We ran RPBE on CuAu-ordered Ga0.5Al0.5N [P-4m2] and found that its mean electronic dielectric constant ε∞ is 5.074. Experiment gives Ga0.5Al0.5N (alloy, P63mc) an electronic permittivity of 4.4 (film, in the basal plane, infrared ellipsometry). When trigonal intermetallic Fe3Co10Pt [P3m1] (+2% (0001) biaxial strain) is calculated with PBEsol, the net spin moment is 1.69 μB/atom. When hexagonal intermetallic CoAg [P-6m2] is calculated with PBEsol, the cell length a is 2.665 Å, the c lattice constant is 4.479 Å, the D_calc is 10.05 g cm⁻³ and the mean nearest-neighbour (NN) spacing is 2.665 Å. When orthorhombic intermetallic GdPd [Cmcm] (uniaxial strain ∥ [010]: -1.5%, transverse dimensions constant) is calculated with PBEsol, the mean nearest-neighbour (NN) spacing is 2.862 Å, the shortest Gd nearest-neighbour distance is 2.864 Å and the maximum first-shell Gd–neighbour separation r_max is 2.974 Å. We ran rev-vdW-DF2 on monoclinic Mn2Ge2Se3Te [Pm] (-0.8% uniaxial strain parallel to [100]) and found that its density of states N(E) averaged over approximately EF ± 0.2 eV is 0.283 states/eV per atom, its spin polarisation near the Fermi level is -16.18 %, its largest atomic spin magnetic moment is 4.256 Bohr magnetons, its E(ε) − E(0) is 0.273 meV per atom and its σ (uniaxial, tension positive) is -0.470 GPa. When monoclinic Nb6C5 [C2/m] (+2.4% biaxial strain in the (001) plane, other dimensions held) is calculated with AM05, the density of states N(E) averaged over approximately EF ± 0.4 eV is 0.360 states/eV per atom. We ran LDA on cubic Te [Pm-3m] (at 1.5 GPa) and found that its density of states N(E) averaged over approximately EF ± 0.2 eV is 0.548 states/eV per atom. When hexagonal NbSnS4 (niobium tin sulfide) [P-6m2] is calculated with LDA, the bulk modulus B is 59 GPa. When tetragonal Pb3ZrHf2O9 (lead zirconium hafnium oxide) [P4/mmm] is calculated with WC, the computed smallest valence-to-conduction band gap at the same k-point is 2.345 eV. We ran LAK on monoclinic Al6P4SbAs [Pm] (remark: doubtful) and found that its effective mass of electrons is 0.33 m₀. When cubic perovskite PbTiO3 (at 16 GPa) is calculated with PBEsol, the lowest optical-branch frequency at the BZ center (negative for an imaginary mode) is -92.12 cm-1. We ran rev-vdW-DF2+U on WV3O8 [Cmmm] and found that its largest atomic spin magnetic moment is 1.796 Bohr magnetons. When GaAl [R-3m] (+3% shear strain between [1-100] and [0001]) is calculated with PBE, the density of states N(E) averaged over approximately EF ± 0.2 eV is 0.410 states/eV per atom, the average electron speed at the Fermi level is 14.18 10⁵ m/s, the E(ε) − E(0) is 0.588 meV per atom and the shear stress σs is 0.201 GPa. We ran PBEsol on tetragonal intermetallic Zr2PtAg [P4/mmm] (remark: without LO-TO splitting) and found that its ω_max(Γ) is 200 cm-1. We ran r2SCAN on rhombohedral MgCd2ZnO4 (magnesium cadmium zinc oxide) [R3m] and found that its formation energy from the elements is -1.68 eV atom⁻¹. When NbV2W3 [Cmmm] is calculated with LDA, the computed band-gap energy is 0.00 eV.